Calculated properties

GGA-PBEsol predicts that intermetallic MoNiCuAl (space group P4mm, tetragonal) has a N(E) within ~0.2 eV of EF of 0.504 states/eV per atom and an average electron speed at the Fermi level of 4.773 10⁵ m/s.

SevenNet-0 (machine-learned potential) gives the strontium magnesium germanide SrMg4Ge3 (space group P4/mmm, tetragonal) (remark: without LO-TO splitting) an ω_max(Γ) of 228 cm⁻¹.

G0W0+BSE predicts that urea (CH4N2O) (space group P-421m) (at 2 GPa) has a lowest direct exciton binding energy of 2.302 eV, an optical gap (lowest bright exciton) of 7.197 eV and an index of refraction at 589 nm (excitons included) of 1.641. Measurements on CH4N2O (P-421m) at ambient pressure find a refractive index of 1.603 (at 589 nm, along c, mineralogical optical data).

PET-OMat-S (machine-learned potential) predicts that Cd2BiSbO6 (space group R-3, rhombohedral) has a volume per atom of 14.7 Å³/atom.

HSE06+D3 gives C4H6Cl10Ge4 (space group P-1, triclinic) (+0.5% strain applied along the [010] axis) a lattice parameter a of 6.378 Å, a b lattice parameter of 8.598 Å, a cell length c of 9.341 Å, a ρ_calc of 2.339 g/cc, a nearest-neighbor distance averaged over all atoms of 1.669 Å and a shortest C–neighbor distance in the first coordination shell of 1.093 Å.

GGA-PBEsol predicts that LaMn2Si2N (space group Cmmm) has a volume per atom of 13.9 Å³/atom.

LDA+SOC gives intermetallic LaPd3Ni2 (space group P6/mmm, hexagonal) a N(E) within ~0.2 eV of EF of 1.013 states/eV per atom.

PET-OMat-S (machine-learned potential) gives AgAlS2 (space group P3m1) a volume per atom of 18.7 Å³/atom. Experiment gives it a volume of 18.14 Å³/atom (diffraction).